Simulation summary

- ScGa2BN4 (P3m1): HSE06 theoretical bandgap energy 3.30 eV
- Hf2TiN3 (P-3m1), (0001)-plane biaxial strain: -4.5%: vdW-DF-cx electronic density of states near the Fermi level (within about 0.2 eV) 0.313 states/eV per atom
- WAs2 (I4/mmm): PBE (remark: without LO-TO splitting) highest optical phonon frequency at Γ 184 1/cm
- ordered Mg0.5Zn0.5Se0.25Te0.75 (Fmm2), uniaxial strain ε = -1.5% along [100]: PBEsol strain-induced change in total energy 1.125 meV atom⁻¹, tension-positive uniaxial stress -0.789 GPa
- MoAs (I41md): PW91 electronic density of states near the Fermi level (within about 0.2 eV) 0.711 states/eV per atom, Fermi-surface average of v_F 3.415 10⁵ m/s
- h-BN (P63/mmc), (0001) in-plane biaxial strain of +3%, no out-of-plane cell relaxation: SCAN theoretical smallest valence-to-conduction band gap at the same k-point 3.757 eV [measured: BN (hexagonal layered, P63/mmc): smallest direct gap = 6.36 eV (film, 300 K, photocurrent excitation spectroscopy)]
- WHfV2O8 (Cmmm), FM ordering: LDA cell volume per atom 10.6 A^3/atom
- YGaN2 (R-3m): SCAN theoretical bandgap energy 1.99 eV